Simulation summary

| Compound | Space group | Case | Method | Remark | Result | measured |
|---|---|---|---|---|---|---|
| NbTiV2O8 | Imm2 | - | PW91 | - | net magnetic moment μ 0.25 μB per atom | - |
| Cu2 P2 Si1 | No. 47 | at 10 GPa | DFT-PBE | - | D(E) averaged from about 0.2 eV below to about 0.2 eV above EF 0.397 states/eV per atom | - |
| Al1 In1 N2 | No. 8 | -1.5% uniaxial strain parallel to [010] | PET-OMat-S (machine-learned potential) | - | E_strained − E_unstrained 2.051 meV/atom; longitudinal stress in uniaxial tension (+) or compression (−) -3.369 GPa | - |
| Co2 Mo1 O8 W1 | No. 3 | -2.4% uniaxial strain parallel to [100] | PBEsol+U | - | net magnetic moment μ 0.50 μB per atom | - |
| MnFePtNi | Pmmm | - | DFT-PBE | - | a-axis lattice constant 3.659 Å; unit cell dimension b 3.776 Å; lattice constant c 3.794 Å; D_calc 11.55 g/cm^3; avg. NN distance rNN 2.629 Å | - |
| magnesium germanium nitride | No. 14 | - | DFT-PBE | - | effective mass of electrons 0.23 m_0 | - |
| Pb2SSe | P3m1 | - | DFT-PBE | - | mean atomic volume 35.1 Å³ per atom | - |
| cubic strontium titanium trioxide | - | (001) in-plane biaxial strain of +2% | DFT-PBEsol | without LO-TO splitting | highest Γ-point phonon frequency 534 cm-1 | unstrained SrTiO3 (cubic perovskite, Pm-3m): highest zone-centre phonon 546 cm⁻¹ (earlier experimental reports) |